We ran r2SCAN on monoclinic TaMo7 (C2/m, no. 12) and found that its volume is 15.9 Å³ per atom. We ran r2SCAN on monoclinic Hf2VPtSi4 (Pm, no. 6) (uniaxial [100] strain of -1%) and found that its density of states within about 0.2 eV of the Fermi level is 0.564 states/eV per atom, its energy relative to the unstrained cell is 0.934 meV/atom and its uniaxial stress, positive in tension is -1.065 GPa. We ran GFN1-xTB (tight binding) on trigonal GeSi7C8 (P3m1, no. 156) and found that its bulk modulus is 199 GPa. We ran PBE on trigonal BaAlSiH (P3m1, no. 156) ((0001) biaxial strain, ε_∥ = +1%, ε_⊥ = 0) (remark: doubtful: the k-points may have missed a band edge, or a crossing of bands) and found that its computed smallest direct gap is 1.147 eV. When rhombohedral ZrTi4N5 (R-3m, no. 166) ((10-10) biaxial strain, ε_∥ = +1.6%, ε_⊥ = 0) is calculated with PBE, the mean distance to the nearest neighbour is 2.159 Å, the shortest distance from Zr to its first shell of neighbours is 2.271 Å and the longest distance from Zr to its first shell of neighbours is 2.283 Å. When tetragonal Ce2SnSiO8 (I-4m2, no. 119) (biaxial ε_∥ = -2%, (110) plane) is calculated with PBE, the lattice constant a is 7.207 Å, the lattice constant c is 6.521 Å, the density is 5.448 g/cm³, the mean distance to the nearest neighbour is 1.881 Å, the shortest distance from Ce to its first shell of neighbours is 2.228 Å and the longest distance from Ce to its first shell of neighbours is 2.400 Å. When monoclinic Si2SSe3 (C2, no. 5) is calculated with PET-OMat-S (machine-learned potential), the bulk modulus is 19 GPa. We ran LDA+U on Na3FeO4 (Pmn21) (+1.6% biaxial strain in the (001) plane) and found that its computed band gap is 0.34 eV. We ran PET-OMAD-S+D3(BJ) (machine-learned potential) on orthorhombic Cu3VSe2S2 (Cmm2, no. 35) (biaxial ε_∥ = -2.4%, (010) plane) and found that its energy relative to the unstrained cell is 6.917 meV/atom and its mean in-plane stress, positive in tension is -2.504 GPa. We ran PBE on rhombohedral LiOsO3 (R-3c, no. 167) and found that its lattice constant a is 5.147 Å, its lattice constant c is 13.22 Å, its density is 8.054 g/cm³, its mean distance to the nearest neighbour is 1.926 Å, its shortest distance from O to its first shell of neighbours is 1.917 Å and its longest distance from O to its first shell of neighbours is 1.963 Å. Experiment gives LiOsO3 (R-3c) a = 5.07, c = 13.224 Å (centrosymmetric R-3c, 300 K, neutron diffraction). We ran PW91 on hexagonal MoP (P-6m2, no. 187) and found that its density of states within about 0.2 eV of the Fermi level is 0.406 states/eV per atom and its mean Fermi velocity is 6.011 10⁵ m/s. We ran PBE on In5AlP6 (P-4m2) (+1.2% uniaxial strain along [001]) and found that its lattice constant a is 4.139 Å, its lattice constant c is 17.86 Å, its density is 4.271 g/cm³, its mean distance to the nearest neighbour is 2.537 Å, its shortest distance from In to its first shell of neighbours is 2.572 Å and its longest distance from In to its first shell of neighbours is 2.582 Å. We ran r2SCAN on monoclinic ZrTiO4 (P21/m, no. 11) (at 6 GPa) and found that its lattice constant a is 6.202 Å, its lattice constant b is 3.637 Å, its lattice constant c is 6.293 Å, its density is 5.297 g/cm³ and its mean distance to the nearest neighbour is 1.907 Å. In experiments on ZrTiO4 (orthorhombic, Pbcn) at ambient pressure, the density is 5.15 g/cm³ (theoretical density from unit cell). When cubic MgTlH3 (Pm-3m, no. 221) is calculated with PBE, the hole mass (harmonic mean over directions) is 0.411 m_e, the shear modulus (Hill average) is 28.48 GPa, the Young's modulus (Hill average) is 68.72 GPa, the elastic constant C11 is 66.09 GPa and the elastic constant C12 is 25.46 GPa. When Sn7Si3 (Imm2) (+2% biaxial strain in the (001) plane) is calculated with r2SCAN+SOC, the density of states within about 0.2 eV of the Fermi level is 0.487 states/eV per atom. When hexagonal GaTe (P63mc, no. 186) is calculated with PBE+D3(BJ) (remark: doubtful: the gap is so narrow that the bands may be crossed or inverted), the computed smallest direct gap is 0.488 eV. In the lab, GaTe (P63/mmc) shows a smallest direct gap of 1.45 eV (film, optical transmission). We ran PBE+D3 on GeSSe (P3m1) and found that its shear modulus (Hill average) is 21.81 GPa, its Young's modulus (Hill average) is 54.70 GPa, its elastic constant C11 is 130.5 GPa, its elastic constant C12 is 36.96 GPa, its elastic constant C13 is 13.85 GPa and its elastic constant C33 is 30.70 GPa. We ran PBE on tetragonal LaFeO2S (P4/mmm, no. 123) and found that its volume is 14.5 Å³ per atom. We ran PBEsol on hexagonal La3In (P63/mmc, no. 194) ((10-10) biaxial strain, ε_∥ = -3.6%, ε_⊥ = 0) and found that its computed band gap is 0.00 eV. In the lab, unstrained La3In (Pm-3m) shows a band gap of 0 eV (a metal, no gap). When gamma-Si3N4 (Fd-3m, no. 227) is calculated with PET-OMat-S (machine-learned potential), the bulk modulus is 302 GPa. Experiment gives Si3N4 (Fd-3m) a bulk modulus of 300 GPa (cubic spinel, isentropic, Birch-Murnaghan fit to shock data, zero-pressure density assumed, shock Hugoniot measurement). We ran revPBE on tetragonal Cu6InSn (P4/mmm, no. 123) (remark: doubtful) and found that its density of states within about 0.2 eV of the Fermi level is 0.335 states/eV per atom. When orthorhombic Si5C4Ge (Imm2, no. 44) (uniaxial [010] strain of -1%) is calculated with r2SCAN, the density of states within about 0.2 eV of the Fermi level is 0.069 states/eV per atom, the energy relative to the unstrained cell is 1.239 meV/atom and the uniaxial stress, positive in tension is -3.395 GPa. When orthorhombic WMoN2 (Pmm2, no. 25) is calculated with PET-OMAD-S (machine-learned potential) (remark: without LO-TO splitting), the highest zone-center phonon frequency is 537 cm⁻¹. When tetragonal VMnP (P4/nmm, no. 129) (biaxial ε_∥ = +3%, (110) plane) is calculated with PBE (remark: doubtful), the density of states within about 0.2 eV of the Fermi level is 0.820 states/eV per atom, the spin polarisation near the Fermi level is -27.19 %, the largest spin moment on one atom is 1.650 μB, the energy relative to the unstrained cell is 29.25 meV/atom and the mean in-plane stress, positive in tension is 12.09 GPa.